crystal  symmetry  system  theory  result  experiment
MnP  P4/nmm  -  r²SCAN  density ρ 3.65 g/cm^3; decomposition energy (negative if stable) 283 meV per atom; cohesive energy 3.58 eV/atom; density of states at the Fermi level 0.15 per eV per atom  MnP (Pnma): density 5.776 g/cm³ (X-ray)
CdAl2Te4  I-42m  -  HSE06  computed minimum direct energy gap 2.14 eV  -
Be4CoS5  I-4  -  r²SCAN  density ρ 2.79 g/cm^3; decomposition energy (negative if stable) 28 meV per atom; cohesive energy 4.52 eV/atom  -
CeRh2Ge2  I4/mmm  -  r²SCAN  volume 18.2 Å³/atom  -
NiS  P4_2/mmc  -  r²SCAN  computed band-gap energy 0.00 eV  NiS (hexagonal NiAs-type, low-temperature phase, P63/mmc): band gap 0.15 eV (single crystal, optical reflectivity)
TlAlTi2O6  Immm  -  r2SCAN+rVV10  ΔE_f -2.96 eV/atom  -
LaI2Br  P-1  no spin  r2SCAN+rVV10  volume 36.5 Å³/atom  -
Li4ZrTiO6  C2/m  -  G0W0@r2SCAN  computed difference between the direct and fundamental G0W0 band gaps without excitonic effects 0.09 eV  -
alpha-quartz-type FePO4  -  -  r2SCAN+U  density ρ 3.02 g/cm^3; decomposition energy (negative if stable) 16 meV per atom  density 3.02 g/cm³ (α, trigonal)
BaZn2Si2  I4/mmm  -  r2SCAN+rVV10  volume 20.1 Å³/atom  -
Be2InF7  C2  -  GGA-PBE  volume 13.4 Å³/atom  -
PtRhTe2I2  C2/m  -  HSE06  computed minimum direct energy gap 1.04 eV  -